DFT results

crystal	space group	measured	theory	result
rhombohedral Fe₃Y	R3̄m	ordered moment 1.77 μB (polycrystal, for Fe, 2 K, mean over Fe sites)	optB86b-vdW	spin moment of Y 0.26 μB; spin moment of Fe 2.12 μB
tetragonal Fe₁₄Y₂B	P4₂/mnm	ordered moment 1.95 μB (for Fe, 4c site, neutron diffraction)	r2SCAN+D4	spin moment of Y 0.39 μB; spin moment of Fe 2.95 μB; spin moment of B 0.24 μB
hcp yttrium	-	-	BLYP	spin moment of Y 0.00 μB
cubic Laves phase Fe₂Y	-	ordered moment 1.77 μB (MgCu2 type, for Fe)	revPBE	spin moment of Y 0.38 μB; spin moment of Fe 2.16 μB